SrTiO3 (R3m) by PBE+U => average volume per atom 12.4 Å³ per atom [measured: SrTiO3 (Pm-3m): volume 11.91 Å³/atom (diffraction)]
La2NAs (P3m1) by DFT-PBE => average volume per atom 29.6 Å³ per atom
Zr₃N (R3̄c) by DFT-PBEsol => average volume per atom 17.7 Å³ per atom
W2MoO6 (P3m1) by rVV10 => average volume per atom 11.6 Å³ per atom
Sn₃S₅Se (P3m1), pressure: 0.5 GPa by DFT (LDA) => average volume per atom 21.6 Å³ per atom
Cd3Ge (Fm-3m) by DFT-PBEsol => average volume per atom 20.7 Å³ per atom
tetragonal PbTiO3 (P4mm) by DFT-PBEsol => average volume per atom 12.6 Å³ per atom [measured: volume 12.66 Å³/atom (90 K, diffraction)]
TiRu₂IrO₈ (Cmm2) by PET-OMat-S (machine-learned potential) => average volume per atom 10.8 Å³ per atom
Ge-IV, (111)-plane biaxial strain: -2% by Tersoff (force field) => average volume per atom 20.5 Å³ per atom [measured: unstrained Ge (Fd-3m): volume 22.63 Å³/atom (298 K, diffraction)]
CoFe (R3̄m) by DFT-PBEsol => average volume per atom 10.9 Å³ per atom [measured: CoFe (Pm-3m): volume 11.66 Å³/atom (diffraction)]
ScNbO4 (P-4m2) by DFT-PBE => average volume per atom 10.8 Å³ per atom
GeSi₃O₈ (Cmmm) by MACE-MPA-0 (machine-learned potential) => average volume per atom 8.5 Å³ per atom
beta-SiBr₄ by PET-MAD-S 1.6+D3(BJ) (machine-learned potential) => average volume per atom 33.2 Å³ per atom [measured: volume 33.91 Å³/atom (147 K, diffraction)]
InGa₂N₃ (P3m1) by MACE-MPA-0 (machine-learned potential) => average volume per atom 13.0 Å³ per atom
CrPtSe4 (P-3m1) by rev-vdW-DF2 => average volume per atom 20.5 Å³ per atom
PdS₂ (Pbca), (001)-plane biaxial strain: -1% by PBE+D3(BJ) => average volume per atom 18.2 Å³ per atom [measured: unstrained PdS2 (Pbca): volume 18.99 Å³/atom (diffraction)]
ScAg₄ (I4/m) by DFT-PBEsol => average volume per atom 17.2 Å³ per atom [measured: volume 17.58 Å³/atom (diffraction)]
L12 HfAl₃ by DFT (r2SCAN) => average volume per atom 16.7 Å³ per atom
NiPdGe₂ (P2₁/m) by DFT-PBE => average volume per atom 15.2 Å³ per atom
Rb2ZnNiCl6 (P-3m1) by SevenNet-l3i5 (machine-learned potential) => average volume per atom 26.5 Å³ per atom
GaAl3N4 (P3m1), -0.8% uniaxial strain along [0001] by DFT-PBEsol => average volume per atom 10.6 Å³ per atom
Sc5N4P (I4/m), +0.75% biaxial strain in the (001) plane by DFT-PBE => average volume per atom 13.1 Å³ per atom
B₂NAs (P6̄m2) by vdW-DF2 => average volume per atom 15.0 Å³ per atom
HfTaC2 (R-3m) by DFT-PBEsol => average volume per atom 11.5 Å³ per atom